At the r²SCAN level, AlZn2Ti(001) surface in P4/mmm shows a surface energy of 1.83 J/m2.
At the r²SCAN level, GaPdLu(112) surface in Pnma shows a surface energy of 1.45 J/m2.
According to r2SCAN+rVV10, TcCd15Hg8Se16S8 in P1 has a bulk modulus of 56 GPa.
At the r²SCAN level, PtSi15B8P8(100) surface in C2 shows a surface energy of 1.45 J/m2.
According to r²SCAN, Fe6ZrGe4 in R-3m has a formation energy of -0.22 eV/atom.
As measured, GaCsTe2 (C2/c) has a volume of 38.40 Å³/atom (diffraction). According to r2SCAN+rVV10, GaCsTe2 in I-42d has a volume of 38.6 Å³/atom.
According to the study of doping limits (r2SCAN+rVV10, against HSE06's band edges), ordered Sn0.5Ge0.5S in Pmc2_1 has a p-type doping limit above the valence-band top of -0.22 eV and a n-type doping limit below the conduction-band bottom of 0.44 eV.
According to r2SCAN+U, ReCrBaO6 in P312 has a largest atomic moment of 2.38 μB, a magnetisation of 0.00 T and a lead of parallel spins over the best other order of -4 meV per magnetic atom.
According to r2SCAN+rVV10, a neutral Fe vacancy in FeTbSi in P4/nmm (remark: 4f moments left out) has a change of the net moment by a vacancy of 2.5 μB.
According to r²SCAN, RaCa7Nb8O32 in P1 has a volume of 14.5 Å³/atom.
According to r2SCAN+rVV10, Y2RhGa in P21/m has an elongation of the equilibrium shape of 1.09, a flatness of the equilibrium shape of 1.06, a share of the equilibrium shape on its main form of face of 20 %, a mean surface energy of the equilibrium shape of 1.312 J/m², a formation energy of a 5 nm particle of -0.536 eV per atom and a sphericity of the equilibrium shape of 0.94.
At the r2SCAN+rVV10 level, Ga2CdSe2(0001) surface in R-3m shows a semilocal electron affinity of 4.09 eV and a semilocal ionisation energy of 4.54 eV.